formula & symmetry & case & functional & remark & result & experimental value \\
\hline
tetragonal LiPbN & No. 131 & - & GGA-PBEsol & - & cell length a 3.824 Å; c lattice constant 6.803 Å; crystal density 7.615 g/cm³; mean distance to the closest neighbouring atom 2.128 Å & - \\
monoclinic Ti3SnO8 & No. 12 & -1.2% (001) biaxial strain & LDA & - & cell length a 9.077 Å; b-axis length 5.910 Å; c lattice constant 4.687 Å; crystal density 5.156 g/cm³; mean distance to the closest neighbouring atom 1.936 Å; shortest center-to-vertex distance in the Sn coordination polyhedron 2.030 Å & - \\
orthorhombic W2MoSi6 & No. 69 & uniaxially strained by +0.75% along [001] & GGA-PBEsol & - & cell length a 4.523 Å; b-axis length 7.811 Å; c lattice constant 13.68 Å; crystal density 8.686 g/cm³; mean distance to the closest neighbouring atom 2.588 Å; shortest center-to-vertex distance in the Mo coordination polyhedron 2.603 Å & - \\
rhombohedral Ti4MoN5 & No. 166 & uniaxially strained by -3% along [0001] & GGA-PBEsol & - & cell length a 2.999 Å; c lattice constant 35.84 Å; crystal density 6.380 g/cm³; mean distance to the closest neighbouring atom 2.094 Å; shortest center-to-vertex distance in the N coordination polyhedron 2.083 Å; distance from nitrogen to the furthest atom in its first coordination sphere 2.146 Å & - \\
anatase-type ZrO2 & No. 141 & -2% (110) biaxial strain & GGA-PBEsol & - & cell length a 4.013 Å; c lattice constant 10.45 Å; crystal density 4.869 g/cm³; mean distance to the closest neighbouring atom 2.064 Å; shortest center-to-vertex distance in the O coordination polyhedron 2.064 Å; distance from oxygen to the furthest atom in its first coordination sphere 2.127 Å & unstrained ZrO2 (baddeleyite, P21/c): density 5.89 g/cm³ (specific gravity) \\
tetragonal Sc5NiSb9 & No. 85 & - & GGA-PBE & - & cell length a 8.904 Å; c lattice constant 8.968 Å & - \\
CaCu5-type LaCo5 & No. 191 & - & GGA-PBEsol & - & cell length a 4.945 Å; c lattice constant 3.939 Å; crystal density 8.631 g/cm³; mean distance to the closest neighbouring atom 2.503 Å & a = 5.105, c = 3.966 Å, density 7.983 g/cm³ (CaCu5 type, X-ray density) \\
hexagonal ordered W0.5Mo0.5Te2 & No. 187 & P = 4 GPa & rev-vdW-DF2 & - & cell length a 3.488 Å; c lattice constant 13.51 Å; crystal density 9.222 g/cm³; mean distance to the closest neighbouring atom 2.721 Å; shortest center-to-vertex distance in the Mo coordination polyhedron 2.717 Å; distance from molybdenum to the furthest atom in its first coordination sphere 2.717 Å & - \\
trigonal ordered In0.5Al0.5N & No. 156 & uniaxially strained by -1.5% along [0001] & GGA-PBEsol & - & cell length a 3.333 Å; c lattice constant 16.01 Å; crystal density 5.493 g/cm³; mean distance to the closest neighbouring atom 1.971 Å; shortest center-to-vertex distance in the Al coordination polyhedron 1.868 Å; distance from aluminum to the furthest atom in its first coordination sphere 1.990 Å & - \\
tetragonal Na2CuMnF6 & No. 99 & - & PBE+U & - & cell length a 4.142 Å; c lattice constant 8.181 Å & - \\
Ge3Si3N8 & R-3m & +2.4% uniaxial strain along [1-100] & GGA-PBEsol & - & cell length a 5.748 Å; c lattice constant 13.80 Å; crystal density 5.304 g/cm³; mean distance to the closest neighbouring atom 1.845 Å; shortest center-to-vertex distance in the N coordination polyhedron 1.777 Å; distance from nitrogen to the furthest atom in its first coordination sphere 2.014 Å & - \\
Ti2ZrMoC4 & C2/m & +2.25% biaxial strain in the (001) plane & r²SCAN & - & cell length a 10.61 Å; b-axis length 3.206 Å; c lattice constant 5.375 Å; crystal density 6.112 g/cm³; mean distance to the closest neighbouring atom 2.181 Å; shortest center-to-vertex distance in the C coordination polyhedron 2.146 Å & - \\
Sn2GeSi2 & R3m & - & GGA-PBEsol & - & cell length a 4.194 Å; c lattice constant 51.43 Å; crystal density 4.658 g/cm³; mean distance to the closest neighbouring atom 2.531 Å & - \\
α-Bi2SeO5 & - & -4.5% (100) biaxial strain & r2SCAN+D3(BJ) & - & cell length a 11.83 Å; b-axis length 15.54 Å; c lattice constant 5.236 Å; crystal density 7.962 g/cm³; mean distance to the closest neighbouring atom 1.919 Å; shortest center-to-vertex distance in the O coordination polyhedron 1.704 Å & Bi2SeO5 (Aem2): a = 11.425, b = 16.244, c = 5.487 Å (293 K, diffraction, on the paper's own axes) \\
δ-Ni3Sb & - & uniaxially strained by +2% along [001] & GGA-PBE & - & cell length a 4.259 Å; b-axis length 5.291 Å; c lattice constant 4.635 Å; crystal density 9.469 g/cm³; mean distance to the closest neighbouring atom 2.603 Å; shortest center-to-vertex distance in the Ni coordination polyhedron 2.600 Å & Ni3Sb (Pmmn): a = 4.301, b = 5.35, c = 4.526 Å (diffraction, on the paper's own axes) \\
trigonal ordered GaSb0.5As0.5 & No. 156 & - & GGA-PBE & - & cell length a 4.239 Å; c lattice constant 20.73 Å; crystal density 5.191 g/cm³; mean distance to the closest neighbouring atom 2.557 Å; shortest center-to-vertex distance in the Sb coordination polyhedron 2.633 Å; distance from antimony to the furthest atom in its first coordination sphere 2.699 Å & - \\
PbCl2-type BaCl2 & - & -0.75% (100) biaxial strain & GGA-PBEsol & - & cell length a 7.839 Å; b-axis length 4.651 Å; c lattice constant 9.290 Å; crystal density 4.083 g/cm³; mean distance to the closest neighbouring atom 3.074 Å; shortest center-to-vertex distance in the Ba coordination polyhedron 3.020 Å & BaCl2 (Pnma): a = 7.878, b = 4.736, c = 9.436 Å (polycrystal, 295 K, X-ray diffraction, on the paper's own axes); unstrained BaCl2 (α, Pnma): density 3.856 g/cm³ \\
RbCr4F13 & I-4 & - & PBE+U & - & cell length a 7.779 Å; c lattice constant 8.707 Å & - \\
orthorhombic TaVS5 & No. 25 & P = 6 GPa & LDA & - & cell length a 4.491 Å; b-axis length 7.981 Å; c lattice constant 7.355 Å; crystal density 4.941 g/cm³; mean distance to the closest neighbouring atom 2.245 Å; shortest center-to-vertex distance in the V coordination polyhedron 2.113 Å & - \\
Cs2HgInF6 & Fm-3m & at 3 GPa & GGA-PBEsol & - & cell length a 9.052 Å; crystal density 6.227 g/cm³; mean distance to the closest neighbouring atom 2.338 Å; average In-site bond length (6 nearest neighbors) 2.074 Å & - \\
cubic Cs2PbF6 & No. 225 & P = 0.5 GPa & r²SCAN & - & cell length a 9.126 Å; crystal density 5.129 g/cm³; mean distance to the closest neighbouring atom 2.336 Å; shortest center-to-vertex distance in the Pb coordination polyhedron 2.080 Å; distance from lead to the furthest atom in its first coordination sphere 2.080 Å; volume strain εV -2.961 % & - \\
TaNbW2O8 & Pm & - & r²SCAN & - & cell length a 4.965 Å; b-axis length 2.768 Å; c lattice constant 9.937 Å; crystal density 9.357 g/cm³; mean distance to the closest neighbouring atom 1.981 Å; β (conventional cell) 90.07 deg & - \\
rhombohedral GeC & No. 166 & - & LDA & - & cell length a 3.195 Å; c lattice constant 16.24 Å; crystal density 5.876 g/cm³; mean distance to the closest neighbouring atom 1.764 Å; min. NN distance for Ge 1.979 Å & - \\
monoclinic ordered GaP0.6As0.2Sb0.2 & No. 8 & - & r²SCAN & - & cell length a 6.895 Å; b-axis length 3.981 Å; c lattice constant 16.45 Å; crystal density 4.739 g/cm³; mean distance to the closest neighbouring atom 2.401 Å; β (conventional cell) 98.02 deg & - \\
tetragonal NbSi2C3 & No. 119 & uniaxially strained by -1% along [001] & r²SCAN & - & cell length a 3.177 Å; c lattice constant 13.82 Å; crystal density 4.407 g/cm³; mean distance to the closest neighbouring atom 1.932 Å; shortest center-to-vertex distance in the C coordination polyhedron 1.899 Å; distance from carbon to the furthest atom in its first coordination sphere 2.078 Å & - \\
PtNi5 & Cmmm & - & GGA-PBE & - & cell length a 3.617 Å; b-axis length 10.79 Å; c lattice constant 3.618 Å; crystal density 11.49 g/cm³; mean distance to the closest neighbouring atom 2.510 Å; shortest center-to-vertex distance in the Ni coordination polyhedron 2.485 Å & - \\
cubic Ba2ZrPbO6 & No. 225 & +2% (111) biaxial strain & GGA-PBEsol & - & cell length a 8.520 Å; crystal density 7.191 g/cm³; mean distance to the closest neighbouring atom 2.271 Å; shortest center-to-vertex distance in the Ba coordination polyhedron 2.968 Å; distance from barium to the furthest atom in its first coordination sphere 3.047 Å; strain perpendicular to the (111) plane -1.501 % & - \\
monoclinic PbCdTe2 & No. 12 & - & GGA-PBE & - & cell length a 14.81 Å; b-axis length 4.485 Å; c lattice constant 7.736 Å; crystal density 7.533 g/cm³; mean distance to the closest neighbouring atom 3.121 Å; β (conventional cell) 99.48 deg & - \\
FeCo2 & P-6m2 & - & GGA-PBEsol & doubtful: the run may have ended in a false, metastable or unconverged electronic or spin state & cell length a 2.442 Å; c lattice constant 12.02 Å; crystal density 9.296 g/cm³; mean distance to the closest neighbouring atom 2.438 Å; shortest center-to-vertex distance in the Co coordination polyhedron 2.435 Å; distance from cobalt to the furthest atom in its first coordination sphere 2.468 Å & - \\
rhombohedral GaBP2 & No. 160 & - & GGA-PBE & - & cell length a 3.545 Å; c lattice constant 17.73 Å; crystal density 3.677 g/cm³; mean distance to the closest neighbouring atom 2.084 Å; shortest center-to-vertex distance in the Ga coordination polyhedron 2.268 Å; distance from gallium to the furthest atom in its first coordination sphere 2.360 Å & - \\
hexagonal InGaO3 & - & -1% (0001) biaxial strain & GGA-PBEsol & - & cell length a 3.295 Å; c lattice constant 12.18 Å; crystal density 6.743 g/cm³; mean distance to the closest neighbouring atom 1.987 Å; shortest center-to-vertex distance in the In coordination polyhedron 2.184 Å; distance from indium to the furthest atom in its first coordination sphere 2.184 Å & unstrained InGaO3 (P63/mmc): a = 3.31, c = 12.039 Å (diffraction) \\
rhombohedral Hf2Ti2C3N & No. 160 & uniaxially strained by -1.6% along [1-100] & GGA-PBE & - & cell length a 3.141 Å; c lattice constant 30.98 Å; crystal density 9.370 g/cm³; mean distance to the closest neighbouring atom 2.195 Å; shortest center-to-vertex distance in the Ti coordination polyhedron 2.138 Å; distance from titanium to the furthest atom in its first coordination sphere 2.256 Å & - \\